Volume, by material and method

wurtzite ZnO
- calculated, r2SCAN+D3: 11.69 Å³/atom
- calculated, PBE0: 11.92 Å³/atom
- calculated, r2SCAN: 11.85 Å³/atom
- calculated, LDA: 11.44 Å³/atom
- calculated, PET-MAD-S 1.6+D3(BJ) (machine-learned potential): 11.68 Å³/atom
- lab: 11.80 Å³/atom (diffraction)
- lab: 11.90 Å³/atom (293 K, diffraction)
- lab: 11.90 Å³/atom (298 K, diffraction)

Tl2Au2P2Se6 (C2/m)
- calculated, r2SCAN: 27.18 Å³/atom
- calculated, r2SCAN+rVV10: 26.03 Å³/atom
- calculated, PBE: 28.31 Å³/atom
- lab: 25.81 Å³/atom (175 K, diffraction)

C28H26N4S4 (P-1)
- calculated, LDA: 9.286 Å³/atom
- calculated, r2SCAN+D3(BJ): 10.15 Å³/atom
- calculated, r2SCAN+rVV10: 10.02 Å³/atom
- lab: 10.55 Å³/atom (133 K, diffraction)

SnBr4·5H2O (C2/c)
- calculated, r2SCAN+rVV10: 13.37 Å³/atom
- lab: 13.80 Å³/atom (100 K, diffraction)

LiZnPO4 (R3)
- calculated, r2SCAN: 11.64 Å³/atom
- calculated, r2SCAN+rVV10: 11.51 Å³/atom
- lab: 11.61 Å³/atom (293 K, diffraction)

ZnC8O4F4·4H2O (P-1)
- calculated, r2SCAN+rVV10: 9.24 Å³/atom
- lab: 10.02 Å³/atom (293 K, diffraction)

C6H9ClN4O5 (P-1)
- calculated, r2SCAN+rVV10: 9.35 Å³/atom
- lab: 10.11 Å³/atom (223 K, diffraction)

FeTe (P63/mmc)
- calculated, r2SCAN: 20.02 Å³/atom
- calculated, PBEsol: 17.29 Å³/atom
- calculated, LAK: 21.73 Å³/atom
- calculated, SevenNet-0 (machine-learned potential): 18.3 Å³/atom
- calculated, r2SCAN+rVV10: 19.53 Å³/atom
- lab: 17.67 Å³/atom (diffraction)

C16H18N4O2 (P-1)
- calculated, r2SCAN+rVV10: 8.4 Å³/atom
- lab: 9.10 Å³/atom (296 K, diffraction)

PbBi12O20 (I23)
- calculated, r2SCAN: 16.52 Å³/atom
- calculated, HSE06: 16.65 Å³/atom
- lab: 16.52 Å³/atom (293 K, diffraction)

Ru2P (Pnma)
- calculated, PET-OMAD-S (machine-learned potential): 12.85 Å³/atom
- calculated, SevenNet-l3i5 (machine-learned potential): 13.49 Å³/atom
- calculated, PBE: 13.35 Å³/atom
- calculated, PBEsol: 12.9 Å³/atom
- calculated, r2SCAN: 13.14 Å³/atom
- lab: 13.09 Å³/atom (diffraction)

Cd7P10 (Fdd2)
- calculated, r2SCAN+rVV10: 21.53 Å³/atom
- calculated, r2SCAN: 21.86 Å³/atom
- lab: 21.49 Å³/atom (diffraction)